HSE03 run on MgCdNi4Ga2 (Cmmm) finished: calculated VBM–CBM gap = 0.00 eV
DFT-PBEsol run on K2Au (P6/mmm) finished: density of electronic states g(E) within roughly 0.2 eV on either side of the Fermi level = 0.359 states/eV per atom, average electron speed at the Fermi level = 6.664 10⁵ m/s, second-order elastic constant C11 = 18.55 GPa, second-order elastic constant C12 = 21.88 GPa, second-order elastic constant C13 = 4.64 GPa, second-order elastic constant C33 = 26.99 GPa
HSEsol run on ordered AgBr0.5I0.5, sheet (remark: doubtful) finished: conduction band minimum below the vacuum level = 4.09 eV
DFT (r2SCAN) run on triclinic ZnIn3AsTe4 (P1, No. 1), P1 ordering, 39% unlike pairs finished: formation energy = -0.47 eV atom⁻¹
hybrid DFT (HSE06) run on AgBiTe2 (I-42d) finished: formation energy = -0.11 eV atom⁻¹
r2SCAN+D3(BJ) run on rhombohedral carbonyl sulfide (COS) (R3m, No. 160), at 4.5 GPa (remark: without LO-TO splitting) finished: top zone-centre optical mode = 2048 cm-1; vs lab value: COS (R3m): highest zone-centre phonon 2004 cm⁻¹ (film, 65 K, infrared transmission at normal incidence)
DFT-PBEsol run on rhombohedral Ta2Fe3Co (R-3m, No. 166), all spins aligned parallel finished: lattice parameter along the a axis = 4.682 Å, c-axis lattice parameter = 11.74 Å, D_calc = 13.15 g cm⁻³, average nearest-neighbor distance ⟨d_NN⟩ = 2.484 Å
hybrid DFT (HSE06) run on Co2NiCu (P21/m) finished: density of electronic states g(E) within roughly 0.2 eV on either side of the Fermi level = 0.312 states/eV per atom, degree of spin polarisation around E_F = -34.90 %, maximum site-projected spin moment = 2.247 μ_B
hybrid DFT (HSE06) run on Sr2LaTaO6 (R-3) finished: bulk modulus B = 131 GPa
PBEsol+DMFT run on cubic cobalt (Co) (Pm-3n, No. 223) finished: max. long-lived d moment (PM state) = 0.948 μ_B, highest instantaneous on-site magnetic moment of the d electrons = 1.657 μ_B, quasiparticle mass enhancement factor m*/m_b = 2.532
DFT-PBEsol run on A15 Cr3Rh, under +1.5% shear between [110] and [001] finished: calculated VBM–CBM gap = 0.00 eV; vs lab value: unstrained Cr3Rh (A15, Pm-3n): band gap 0 eV (a metal, no gap)
PBEsol0 run on CdMoF6 (R-3), -0.8% biaxial strain in the (0001) plane finished: calculated VBM–CBM gap = 2.95 eV
DFT-PBEsol run on Ti2AlC MAX phase (P63/mmc, No. 194), ε_[0001] = -1%, uniaxial finished: calculated VBM–CBM gap = 0.00 eV; vs lab value: unstrained Ti2AlC (MAX phase, P63/mmc): band gap 0 eV (a metal, no gap)
DFT (r2SCAN) run on double perovskite LiLa2RuO6, ε_[100] = +2%, uniaxial finished: maximum site-projected spin moment = 2.020 μ_B, energy relative to the unstrained structure = 2.194 meV per atom, uniaxial stress (tension positive) = 3.057 GPa; vs lab value: unstrained LiLa2RuO6 (P21/c): ordered moment 2.2 μB (for Ru, give or take 0.2, by neutron diffraction)
AM05 run on tetragonal Nb5Mo (P4/mmm, No. 123) finished: density of electronic states g(E) within roughly 0.2 eV on either side of the Fermi level = 1.202 states/eV per atom
HSE12s run on monoclinic Sr2LuInTe4 (P2/m, No. 10), at 2 GPa (remark: doubtful: the gap is so narrow that the bands may be crossed or inverted) finished: calculated smallest valence-to-conduction band gap at the same k-point = 0.733 eV
hybrid DFT (HSE06) run on tetragonal Ca4Hf3RuO12 (P4/mmm, No. 123) finished: calculated VBM–CBM gap = 0.00 eV
BEEF-vdW run on trigonal Ca3Mg6Sb2PAs3 (P31m, No. 157) finished: hole effective mass m_h* harmonically averaged over directions = 0.264 m_e
r2SCAN+D3(BJ) run on HfSnPtTe6 (P3m1) finished: volume = 29.4 A^3/atom
DFT (r2SCAN) run on hexagonal La2PdNiSn2 (P-6m2, No. 187) (remark: doubtful: it relaxed to a cell whose proportions differ from the given one's by over 8%) finished: density of electronic states g(E) within roughly 0.2 eV on either side of the Fermi level = 1.217 states/eV per atom
SCAN run on trigonal ordered Al0.5Ga0.5N (P3m1, No. 156) finished: hole effective mass m_h* harmonically averaged over directions = 0.681 m_e
rVV10 run on monoclinic C10H10Br4 (P21/c, No. 14) finished: volume = 12.3 A^3/atom; vs lab value: volume 12.87 Å³/atom (298 K, diffraction)
DFT-PBEsol run on trigonal Sr3NbFe2S9 (P-3m1, No. 164) finished: volume = 20.0 A^3/atom
HLE17 run on tetragonal NaGaTe2 (P-4m2, No. 115) finished: onset energy of strong light absorption (abs. coeff. 10/μm) = 2.698 eV, optical reflectance for 589 nm light = 21.01 %, index of refraction at 589 nm = 2.687, optical constant k at λ = 589 nm = 0.114, index of refraction at 193 nm = 2.238, optical constant k at λ = 193 nm = 1.545